crystal & symmetry & system & observed & theory & remark & result \\
\hline
monoclinic W2Mo2S3Te5 & No. 6 & -1.2% biaxial strain in the (001) plane & - & rev-vdW-DF2 & doubtful: the gap is so narrow that the bands may be inverted & hole effective mass mh* harmonically averaged over directions 0.618 m0 \\
TiSnSe4 & - & sheet & - & rSCAN & - & work function φ 5.9 eV \\
tetragonal PbZrO3 (lead(II) zirconate) & No. 99 & - & - & PBE & - & calculated lowest direct band-gap energy E_dir 2.665 eV \\
monoclinic Ga4S3Se3 & No. 10 & - & - & vdW-DF & - & volume 23 Å³/atom \\
orthorhombic FePt2Co & No. 47 & - & - & PET-OMat-S (machine-learned potential) & - & polycrystalline shear modulus in the Voigt-Reuss-Hill approximation 130.9 GPa; isotropic Young's modulus in the Voigt–Reuss–Hill (VRH) scheme 239.9 GPa; ν (Hill average) -0.083; polycrystalline longitudinal elastic wave velocity vl 3.898 km s⁻¹; transverse acoustic velocity vT in polycrystalline form 2.860 km s⁻¹; Debye temperature from elastic constants 389.4 K \\
monoclinic HfTi3O8 & No. 10 & -1% biaxial strain in the (001) plane & - & PBEsol & doubtful & electron band mass 0.84 m0 \\
wurtzite zinc monosulfide & No. 186 & - & volume = 19.81 Å³/atom (diffraction) & PBEsol & - & volume 19 Å³/atom \\
trigonal ZnGe2SnO5 & No. 156 & - & - & r²SCAN+rVV10 & - & polycrystalline shear modulus in the Voigt-Reuss-Hill approximation 16.98 GPa; isotropic Young's modulus in the Voigt–Reuss–Hill (VRH) scheme 46.26 GPa; elastic stiffness coefficient c11 192.1 GPa; elastic stiffness coefficient c12 125.8 GPa; elastic stiffness coefficient c13 18.42 GPa; elastic stiffness coefficient c33 30.78 GPa \\
cubic BaSrTi2O6 (BST 50/50) & No. 225 & +1.2% biaxial strain in the (110) plane & - & rigid-ion Morse (force field) & - & volume 13 Å³/atom \\
orthorhombic CsO (caesium peroxide) & No. 71 & - & - & HSE06@PBE & - & calculated VBM–CBM gap 3.3 eV \\
tetragonal Fe9NiPd2 & No. 123 & - & - & MACE-MPA-0 (machine-learned potential) & - & lowest Γ-point phonon frequency excluding acoustic modes (imaginary reported as negative) 108.2 cm⁻¹ \\
pyrochlore Gd2Mo2O7 & - & - & saturation moment per atom = 1.436 μB (cubic pyrochlore, powder, 2.5 K, magnetisation) & SCAN & - & total magnetic moment per atom 1.6 Bohr magnetons per atom \\
rhombohedral NaBiS2 (sodium bismuth disulfide) & No. 166 & - & - & revPBE & without LO-TO splitting & maximum zone-center phonon frequency (no LO-TO splitting) 242 cm⁻¹ \\
W3MoS6Se2 & P3m1 & +3% uniaxial strain along [11-20] & - & PBE0 & - & calculated lowest direct band-gap energy E_dir 2.199 eV \\
monoclinic HfSiC2 & No. 8 & +1.2% shear strain between [001] and [010] & - & GLLB-SC & - & hole effective mass mh* harmonically averaged over directions 1.478 m0 \\
AgCu7O4 & P2/m & - & - & PBEsol & doubtful: the k-points may have missed a band edge, or a crossing of bands & electron band mass 1.10 m0 \\